Calculated properties

MACE-MPA-0 (machine-learned potential) run on silica (P6₂22, hexagonal) finished: Debye temperature from elastic wave velocities = 541.4 K [measured: SiO2 (α, P3121): Debye temperature = 572 K (calorimetric, from low-temperature specific heat)]
LAK run on Au1 Cu1 Sn8 (C222, orthorhombic) finished: DOS within ~0.2 eV of E_F = 0.407 states/eV per atom
PBEsol run on Ca1 Ge1 Mg1 (F4̄3m, cubic), (111) in-plane biaxial strain of -3% (remark: without LO-TO splitting) finished: top zone-centre optical mode = 242 1/cm
PBEsol run on C1 N1 Zr3 (R3c, rhombohedral), (0001) in-plane biaxial strain of +3% finished: calculated band gap = 0.00 eV
PBEsol run on 10H-silicon carbide (P3m1, trigonal), uniaxial strain ε = -2% along [0001] finished: lattice constant a = 3.085 Å, cell length c = 24.67 Å, D_calc = 3.275 g cm⁻³, average nearest-neighbor distance = 1.866 Å, shortest center-to-vertex distance in the Si coordination polyhedron = 1.863 Å, longest Si bond length in the first coordination shell = 1.881 Å [measured: unstrained SiC (10H, P3m1): a = 3.08, c = 25.18 Å; unstrained SiC (6H, P63mc): density = 3.22 g/cm³ (ceramic, 298 K, hot-pressed SiC-N grade, minor sintering additives, about 0.6 wt% O)]
r2SCAN run on D022 TiAl3 (I4/mmm) finished: average volume per atom = 15.6 A^3/atom
EAM (force field) run on 2H-gold finished: Hill-averaged shear modulus G_H = 29.58 GPa, E_VRH = 83.85 GPa, E − E_fcc = 9.53 meV/atom, ν_H = 0.417, isotropic aggregate V_P = 3.274 km s⁻¹, transverse acoustic velocity v_T in polycrystalline form = 1.233 km s⁻¹ [measured: Au (Fm-3m): shear modulus = 29.27 GPa (single crystal, 0 K, Hill average of measured single-crystal constants), longitudinal speed of sound = 3240 m/s, or 3.24 km/s (293 K, hard-drawn); Au (fcc, Fm-3m): Young's modulus = 80 GPa (298 K); Au (phase not stated): Poisson's ratio = 0.42 (rolled, annealed), transverse speed of sound = 1.2 km/s (293 K, isotropic solid)]
SevenNet-l3i5 (machine-learned potential) run on Pb2GaSbO6 (P4/mmm) finished: average volume per atom = 13.0 A^3/atom